We ran r2SCAN on Ti₅C₄O [I4/m, tetragonal] and found that its mean atomic volume is 10.1 Å3/atom.

We ran r2SCAN on Na₆CuIn₇Se₁₄ [R3, rhombohedral] and found that its mean atomic volume is 23.9 Å3/atom.

When Ca₆AgIn₂ [P4₂/mnm, tetragonal] is calculated with r2SCAN, the mean atomic volume is 31.4 Å3/atom.

We ran r2SCAN on Pb₆SiO₈ [P31c, trigonal] and found that its mean atomic volume is 20.3 Å3/atom.

When Lu₄Al₂O₉ [P2₁/c, monoclinic] is calculated with r2SCAN, the mean atomic volume is 12.9 Å3/atom.

When SrNdGaO₄ [Cmcm, orthorhombic] is calculated with r2SCAN, the mean atomic volume is 13.0 Å3/atom.

When Fr₂Mg₂(SO₄)₃ [P2₁3, cubic] is calculated with HSE06, the mean atomic volume is 14.3 Å3/atom.

We ran r2SCAN on CuGa₂AsSe₂ [I4̄m2, tetragonal] and found that its mean atomic volume is 22.1 Å3/atom.

We ran HSE06 on CaAl2Ge2As4 [P-3m1] and found that its mean atomic volume is 24.3 Å3/atom.

We ran r2SCANh on cubic SrTiO₃ [Pm3̄m, cubic] and found that its mean atomic volume is 11.8 Å3/atom. Measurements on it find a volume of 11.91 Å³/atom (diffraction).

We ran r2SCAN+rVV10 on TiTeSe₂O₈ [Ibca, orthorhombic] and found that its mean atomic volume is 13.3 Å3/atom.

We ran r2SCAN+rVV10 on LaTe₃S [P4/nmm, tetragonal] and found that its mean atomic volume is 29.9 Å3/atom.

We ran r2SCAN+rVV10 on Cd₄SeS₃ [Pmn2₁, orthorhombic] and found that its mean atomic volume is 25.8 Å3/atom.

When AgHg2AlTe4 [I-42m] is calculated with HSE06, the mean atomic volume is 33.0 Å3/atom.

We ran r2SCAN on Fe2CoNi8 [C2/m] and found that its mean atomic volume is 10.7 Å3/atom.

When W₂Os₂N [R3̄m, rhombohedral] is calculated with vdW-DF-cx, the mean atomic volume is 12.8 Å3/atom.